According to GW (G₀W₀@PBE), InGaP2 (Pmn2_1, #31) has a calculated bandgap energy of 1.43 eV. In experiments on In0.5Ga0.5P (alloy), the band gap is 1.99 eV (13 K, direct). At the BLYP level, Sn4ZnS5 (I4/mmm, #139) (at the lattice parameters of Sn4ZnSe5) shows a calculated bandgap energy of 0.93 eV. At the optB88-vdW level, cobalt digermanide (P-3m1, #164) (pressurized to 4 GPa) shows a calculated bandgap energy of 0.00 eV. Experiment gives CoGe2 (phase not stated) at ambient pressure a band gap of 0 eV (metallic, no gap). According to HSE06@PBE, hexagonal lithium zinc antimonide (P6_3mc, #186) has a calculated bandgap energy of 0.97 eV. At the GW (G₀W₀@PBE) level, MoSTe (R3m) shows a calculated bandgap energy of 0.57 eV. According to rSCAN, Hf2TiS3Se3 (P3m1, #156) has a calculated bandgap energy of 0.30 eV. At the LDA level, MgSnSeTe (P-6m2) shows a calculated bandgap energy of 0.00 eV. At the GW (G₀W₀@PBE) level, monoclinic HfO2 (P21/c) shows a calculated bandgap energy of 5.65 eV. Experimentally, HfO2 (P21/c) has a band gap of 5.7 eV (monoclinic). At the HSE06@PBE level, Sn4AsF4Cl (Cm, #8) ((010) biaxial strain, ε_∥ = +3%, ε_⊥ = 0) shows a calculated bandgap energy of 1.14 eV. According to AM05, Y3Sc2InN6 (Cm, #8) has a calculated bandgap energy of 0.43 eV. At the PBEsol level, MgCNi3 (Pm-3m) (+1.6% uniaxial strain along [001]) shows a calculated bandgap energy of 0.00 eV. When unstrained MgCNi3 (Pm-3m) is measured, the band gap is 0 eV (a metal, no gap). At the HSE06@PBE level, a 2D form of Sn3S4Se2 shows a calculated bandgap energy of 1.77 eV. According to PBEsol, SrSnS3 (Pnma, #62) has a calculated bandgap energy of 0.68 eV. At the HSE06@PBE level, WMo3O12 (Pm, #6) (under biaxial strain of -1.5% in the (001) plane) shows a calculated bandgap energy of 2.64 eV. According to r2SCAN0, cubic perovskite calcium metastannate (Pm-3m, #221) has a calculated bandgap energy of 4.84 eV. In the lab, CaSnO3 (perovskite, Pnma) shows an optical gap of 4.44 eV. According to LDA, CdSiMoO6 (P312, #149) has a calculated bandgap energy of 1.78 eV. According to HSE06, lanthanum orthoniobate (I4_1/a, #88) ((001) biaxial strain, ε_∥ = +1.5%, ε_⊥ = 0) (remark: doubtful: the step to a band edge, which was taken from another method's bands, may not hold here) has a calculated bandgap energy of 5.70 eV. When unstrained LaNbO4 (monoclinic fergusonite, C2/c) is measured, the band gap is 4.35 eV (powder, UV-vis diffuse reflectance). At the HSE06@PBE level, W2MoO9 (Cmmm, #65) shows a calculated bandgap energy of 1.84 eV. According to PBE, KTaO3 (Pm-3m) (-3% biaxial strain in the (001) plane, other dimensions held) has a calculated bandgap energy of 2.21 eV. Measurements on unstrained KTaO3 (perovskite, Pm-3m) find a band gap of 3.5 eV. According to LDA, AlB3N4 (P-6m2, #187) has a calculated bandgap energy of 3.39 eV. At the r2SCAN+rVV10 level, zirconium chloride (P2/c, #13) (under biaxial strain of -3.6% in the (001) plane) shows a calculated bandgap energy of 3.92 eV. According to SCAN, AlIr (R-3m) has a calculated bandgap energy of 0.00 eV. According to r2SCAN, NbVO5 (Cm, #8) (+4.5% [010]/[100] shear strain) has a calculated bandgap energy of 2.02 eV. According to PBEsol0, bismuth trisulfide (R-3m, #166) has a calculated bandgap energy of 1.90 eV. In the lab, Bi2S3 (Pnma) shows a band gap of 1.3 eV (298 K). According to revPBE, fluorite calcium difluoride has a calculated bandgap energy of 7.19 eV. As measured, it has a band gap of 12.0 eV (298 K). At the HSE06@PBE level, BaAlSiH (P3m1) shows a calculated bandgap energy of 1.14 eV. At the rSCAN level, Hf3Al3C5 (P63/mmc) shows a calculated bandgap energy of 0.00 eV. According to PBEsol+D3(BJ), germanium has a calculated bandgap energy of 0.15 eV. At the HSE06@PBE level, Ga3AlO6 (Cm, #8) (uniaxial strain ε = -2% along [010]) shows a calculated bandgap energy of 4.55 eV. Measurements on Al0.5Ga1.5O3 (alloy, monoclinic beta, C2/m) find a band gap of 5.15 eV (film, XPS energy loss onset). According to PBEsol, aluminum orthotantalate (Cmmm, #65) has a calculated bandgap energy of 1.81 eV. According to HSE03, MgZnTe2 (P3m1, #156) (under biaxial strain of -0.8% in the (0001) plane) has a calculated bandgap energy of 2.08 eV. According to LDA, caesium (Fm-3m, #225) has a calculated bandgap energy of 0.00 eV. Experimentally, Cs (phase not stated) has a band gap of 0 eV (metallic, no gap).